| Formula | Space group | Case | Functional | Remark | Result | observed |
|---|---|---|---|---|---|---|
| MgBeGeSiAs4 | I-4 | on the lattice of MnBeGeSiAs4 | rSCAN | - | calculated lowest direct bandgap 1.492 eV | - |
| trigonal Mg2Cd4S3Se3 | No. 156 | - | hybrid DFT (HSE06) | - | calculated lowest direct bandgap 2.046 eV | - |
| tetragonal AlB3N4 | No. 115 | under biaxial strain of +1.2% in the (001) plane | DFT (r2SCAN) | - | calculated lowest direct bandgap 3.913 eV | - |
| cubic antiperovskite Mg3NSb | - | under biaxial strain of -0.8% in the (001) plane | LAK | - | calculated lowest direct bandgap 1.099 eV | Mg3NSb (Pm-3m): smallest direct gap 1.3 eV (film, 295 K, optical absorption onset) |
| orthorhombic AtBr3 | No. 36 | - | DD-r²SCANH | - | calculated lowest direct bandgap 1.910 eV | - |
| tetragonal ZnAlBO4 | No. 82 | at 12 GPa | hybrid DFT (HSE06) | - | calculated lowest direct bandgap 6.721 eV | - |
| tetragonal BaMgPF | No. 129 | keeping the BaMgAsF lattice | hybrid DFT (HSE06) | - | calculated lowest direct bandgap 2.475 eV | - |
| Mg3Zn4S5Se2 | R3m | +3.6% shear strain between [0001] and [11-20] | sX-LDA | - | calculated lowest direct bandgap 2.562 eV | - |
| rhombohedral ordered Cd0.5Mg0.5S | No. 160 | - | hybrid DFT (HSE06) | - | calculated lowest direct bandgap 2.784 eV | - |
| rhombohedral LaLu4AgS8 | No. 160 | - | DFT-PBEsol | - | calculated lowest direct bandgap 1.755 eV | - |
| orthorhombic Na2Pd3O4 | No. 71 | uniaxial strain ε = -1% along [001] | DD-RSH-CAM | - | calculated lowest direct bandgap 2.885 eV | - |
| ZrSe2Br2 | C2/m | - | HSE06+D3 | - | calculated lowest direct bandgap 2.089 eV | - |
| monoclinic BiIn3Se6 | No. 6 | keeping the BiSb3Se6 lattice | DFT (LDA) | doubtful: the gap is so narrow that the bands may be crossed or inverted | calculated lowest direct bandgap 0.644 eV | - |
| monoclinic zirconium diselenide (ZrSe2) | No. 11 | - | hybrid DFT (HSE06) | - | calculated lowest direct bandgap 1.648 eV | ZrSe2 (P-3m1): smallest direct gap 1.61 eV |
| monoclinic calcium peroxide (CaO2) | No. 15 | -4.5% (001) biaxial strain, out-of-plane dimension fixed | evGW@r²SCAN | - | calculated lowest direct bandgap 7.565 eV | - |
| rhombohedral ordered Ge0.5Si0.5C | No. 160 | keeping the TiSiC2 lattice | DFT (r2SCAN) | - | calculated lowest direct bandgap 3.061 eV | - |
| V2WO8 | Cm | - | LDA+U | - | calculated lowest direct bandgap 1.837 eV | - |
| rhombohedral Ca2BiSbO6 | No. 148 | keeping the Ba2BiSbO6 lattice | DFT-PBEsol | - | calculated lowest direct bandgap 2.478 eV | - |
| monoclinic ordered In0.625Al0.375P | No. 8 | keeping the In5Al3As8 lattice | DSH | - | calculated lowest direct bandgap 1.579 eV | - |
| RbN3 | R-3m | on the lattice of KN3 | SCAN0 | - | calculated lowest direct bandgap 6.738 eV | - |
| tetragonal ordered Sn0.25Si0.75 | No. 115 | uniaxial strain ε = +3% along [100] | hybrid DFT (HSE06) | - | calculated lowest direct bandgap 0.720 eV | - |
| hexagonal gallium(II) sulfide | - | uniaxial strain ε = -1.5% along [0001] | HSE06+D3(BJ) | - | calculated lowest direct bandgap 2.640 eV | unstrained GaS (P63/mmc): smallest direct gap 2.79 eV (powder, diffuse reflectance) |
| monoclinic ordered YAl0.5In0.5O3 | No. 8 | -3% (100) biaxial strain, out-of-plane dimension fixed | hybrid DFT (HSE06) | - | calculated lowest direct bandgap 4.783 eV; total energy per atom referenced to zero strain 30.75 meV per atom; mean biaxial stress (tension positive) -13.81 GPa | - |
| trigonal RbLiZnO2 | No. 156 | keeping the KLiZnO2 lattice | LAK | - | calculated lowest direct bandgap 2.828 eV | - |
| cubic distrontium germanide (Sr2Ge) | No. 225 | uniaxial strain ε = -1.5% along [111] | MGGAC | - | calculated lowest direct bandgap 0.746 eV | - |
| cubic PbF3 | No. 225 | keeping the SnF3 lattice | DD-RSH-CAM | - | calculated lowest direct bandgap 4.887 eV | - |
| orthorhombic ordered InAs0.25Sb0.75 | No. 25 | under biaxial strain of -2% in the (001) plane | hybrid DFT (HSE06) | - | calculated lowest direct bandgap 0.231 eV; total energy per atom referenced to zero strain 6.129 meV per atom; mean biaxial stress (tension positive) -1.498 GPa | - |
| Cs3Au3P2 | R-3m | +1.5% uniaxial strain along [11-20] | r²SCAN+D3(BJ) | - | calculated lowest direct bandgap 1.472 eV | - |
| monoclinic SbNO | No. 9 | - | DSH | - | calculated lowest direct bandgap 4.464 eV | - |
| hexagonal RbAgS | No. 194 | - | hybrid DFT (HSE06) | - | calculated lowest direct bandgap 1.331 eV | - |
| Al2SnSe | I-42d | +2% biaxial strain in the (110) plane | evGW0@r²SCAN | - | calculated lowest direct bandgap 1.630 eV | - |
| K2O | P42/mnm | - | hybrid DFT (HSE06) | - | calculated lowest direct bandgap 1.861 eV | - |